First-principles data

| crystal | space group | system | measured | functional | remark | result |
|---|---|---|---|---|---|---|
| Na2AgAsS4 | I-4 | neutral As interstitial, 32-atom cell, from the pure elements | - | r²SCAN | - | energy of formation 1.25 eV |
| TlBa₂PCl₂(11-20) slab | #187 | thickness t = 6.7 Å | - | GGA-PBEsol | - | surface energy per unit area 0.43 J/m^2 |
| NbS₂H | - | nanosheet | - | HSEsol | - | electron affinity χ 4.07 eV |
| Mg-Au-Ag compound Mg₂AuAg | #225 | (110) facet, thickness t = 11.5 Å | - | r2SCAN+D3(BJ)-ATM+SOC | - | surface energy per unit area 1.11 J/m^2 |
| Y-Sc-Pd compound YScPd₂ | #225 | neutral Pd antisite on the Y site, 32-atom host supercell, chemical potentials taken from the elemental phases | - | GGA-PBEsol | doubtful | energy of formation 0.67 eV |
| lead tin selenide (Pb₃SnSe₄) | #65 | - | - | GGA-PBEsol | - | lattice parameter along the a axis 8.581 angstrom; cell length b 12.13 angstrom; cell length c 4.287 angstrom |
| scandium silver tungsten oxide (ScAgW₂O₈) | #119 | - | - | r²SCAN | - | V/N 13.9 A^3/atom |
| Mg4Cu3Ge | C2/m | - | - | r²SCAN | - | V/N 16.0 A^3/atom |
| YSc2InN | P2/m | - | - | SOGGA | - | DOS within ~0.4 eV of EF 0.480 states/eV per atom |
| β-magnesium molybdate | #12 | Ta-on-Mg substitution (site 2 of 2), 1-in-4 replacement | MgMoO4 (C2/m): optical gap 4.97 eV (the energy at which the edge's Urbach tails converge, from 100 to 500 K, by optical absorption, on a single crystal) | HSE | - | theoretical widest band gap in the vicinity of the Fermi level 2.641 eV; theoretical HOMO-LUMO gap 1.547 eV; total magnetization of the cell 3 μ_B; max. atomic spin moment ms 0.471 μ_B |
| Zr3CoAl3Sn2 | P-62m | - | - | GGA-PBEsol | - | second-order elastic constant C13 76.30 GPa; second-order elastic constant C33 200.4 GPa; second-order elastic constant C44 89.22 GPa; max. atomic spin moment ms 0.645 μ_B; νH 0.271; vL (polycrystal) 5.483 km/s |
| Au-Zn-Sn compound Au₂Zn₃Sn₂ | #194 | Cu-on-Au substitution (11-fold site), 1-in-12 replacement | - | GGA-PBEsol | - | DOS within ~0.4 eV of EF 0.326 states/eV per atom |
| ordered Ge₀.₁₈₇₅Si₀.₈₁₂₅ | #1 | neutral vacancy on the Si sublattice (site 2 of 7), 32-atom cell, Si-rich growth conditions | - | r2SCAN+SOC | doubtful: it includes the strain energy of another functional's geometry | energy of formation 3.66 eV |
| barium nickel ruthenium germanide (BaNiRuGe₂) | #119 | - | - | SevenNet-l3i5 (machine-learned potential) | doubtful: it relaxed to a cell whose proportions differ from the given one's by over 8% | V/N 21.0 A^3/atom |
| Ce₂O₂S(11-20) slab | #164 | thickness t = 5.9 Å | - | HSE | - | total magnetic moment per atom 0.40 μB per atom |
| PuSi | Pnma | (001) surface, 11.2 Å film | - | GGA-PBEsol | - | DOS within ~0.2 eV of EF 3.235 states/eV per atom; degree of spin polarisation around EF 87.46 % |
| sodium thallium arsenide (Na₂TlAs) | #11 | - | - | GW (G0W0@r2SCAN) | - | theoretical widest band gap in the vicinity of the Fermi level 0.579 eV; theoretical HOMO-LUMO gap 0.579 eV |
| Ag-Cu-Al compound AgCu₁₅Al₄ | #123 | Cd-on-Al substitution (site 1 of 2), with 25% cadmium | - | GGA-PBEsol | - | DOS within ~0.4 eV of EF 0.318 states/eV per atom |
| Fr2RbSb | P63/mmc | (0001) surface, 12.0 Å film | - | GGA-PBEsol | doubtful: the gap is so narrow that the bands may be crossed or inverted | theoretical electronic band gap 0.11 eV |
| alpha-TeO2 | P41212 | Fe substituting for Te, 1 in 16 | - | r2SCAN+rVV10 | - | total magnetization of the cell 4 μ_B; max. atomic spin moment ms 3.048 μ_B |
| linzhiite (iron disilicide) | - | Mn-on-Si substitution, 1-in-16 replacement | - | AM05 | - | DOS within ~0.4 eV of EF 0.413 states/eV per atom; degree of spin polarisation around EF 7.68 %; total magnetization of the cell 4.055 μ_B; max. atomic spin moment ms 3.071 μ_B |
| yttrium copper aluminum germanide (Y₂Cu₄AlGe₃) | #115 | In-on-Al substitution, 1-in-4 replacement | - | HSE | - | DOS within ~0.4 eV of EF 0.265 states/eV per atom |
| Pt-Pd compound Pt₃Pd₇ | #12 | - | - | HSE | - | DOS within ~0.2 eV of EF 1.273 states/eV per atom |
| Ta5Nb2Co6 | R-3m | (10-11) surface, 12.6 Å film | - | r²SCAN | - | work function φ 4.23 eV |